Simulation summary

formula	space group	lab value	method	V/N [Å³ per atom]
rhombohedral GeSe	-	GeSe (Pnma): volume = 22.91 Å³/atom (diffraction)	vdW-DF-cx	22.3
SbAsO4	No. 141	SbAsO4 (P21/m): volume = 14.65 Å³/atom (diffraction)	DFT (r2SCAN)	13.6
Ca2Pt2In	C2/c	-	DFT (r2SCAN)	22.6
RbNbO3	No. 57	RbNbO3 (P-1): volume = 17.24 Å³/atom (diffraction)	DFT (r2SCAN)	18.4
RbYO2	No. 166	-	r²SCAN+rVV10	16.9
Cd(OH)2	No. 8	volume = 9.85 Å³/atom (diffraction)	r²SCAN+D4	9.9
Mo2P	No. 59	-	DFT (r2SCAN)	14.9
PbTiOF4	No. 5	-	r²SCAN+rVV10	13.0